Calculations on V (Im-3m) with LDA yield a V/N of 12.5 A^3/atom. In the lab, V (Im-3m) shows a volume of 13.82 Å³/atom (diffraction).

With PET-OMat-S (machine-learned potential), we obtain for Pd$_6$SbTe$_2$ (I4mm, No. 107) (at p = 2.5 GPa) a V/N of 19.1 A^3/atom.

Calculations on SrCsP (P4/nmm, No. 129) with LDA (VWN) yield a conduction-band effective mass of 0.23 m₀.

With PBEsol+SOC, we obtain for CrGeAl$_2$ (I4/mmm, No. 139) a D(E) averaged from about 0.4 eV below to about 0.4 eV above E$_F$ of 0.571 states/eV per atom, a highest spin magnetic moment among all atomic sites of 2.055 Bohr magnetons and a maximum absolute local orbital moment of 0.017 Bohr magnetons.